First-principles data

r²SCAN run on Sr3Ir8Ge7Si (Amm2) finished: V/N = 18.6 Å³/atom
r²SCAN+rVV10 run on Nb17S4Se3 (P4mm, No. 99) finished: V/N = 17.9 Å³/atom
r²SCAN+rVV10 run on H3INa2O6 (R3, No. 146) finished: V/N = 10.3 Å³/atom
r²SCAN run on CrFeGaO4 (P4122, No. 91) finished: V/N = 10.5 Å³/atom
HSE06 run on Cu2O5Y2 (Pnma, No. 62) finished: V/N = 13.8 Å³/atom [observed: volume 13.77 Å³/atom (diffraction)]
PBEsol run on B3Re2 (P63/mmc, No. 194) finished: V/N = 9.6 Å³/atom
r²SCAN+rVV10 run on Zr3Cd2B4 (P-3m1) finished: V/N = 14.1 Å³/atom
r²SCAN run on Al2Ca3F14Na2 (I213, No. 199) finished: V/N = 12.6 Å³/atom [observed: volume 12.85 Å³/atom (diffraction)]
r²SCAN run on Ni9Pt (P4/nmm, No. 129) finished: V/N = 11.1 Å³/atom
r²SCAN+U run on Tl2Ti5O11 (P21/m) finished: V/N = 17.5 Å³/atom
r²SCAN+rVV10 run on Mg2ZnO3 (Cmc21) finished: V/N = 11.7 Å³/atom
r²SCAN run on GeNbO6Sr2 (Fm-3m, No. 225), non-spin-polarized finished: V/N = 12.1 Å³/atom
r²SCAN run on Ba6Mg19Al4 (F-43m) finished: V/N = 29.3 Å³/atom
r²SCAN+U run on AlIrO8V2 (C2/m, No. 12) finished: V/N = 11.5 Å³/atom
r²SCAN run on CuGeKS3 (P2221, No. 17) finished: V/N = 21.3 Å³/atom
r²SCAN+rVV10 run on TlS (C2/c) finished: V/N = 27.2 Å³/atom [observed: TlS (I4/mcm): volume 25.76 Å³/atom (diffraction)]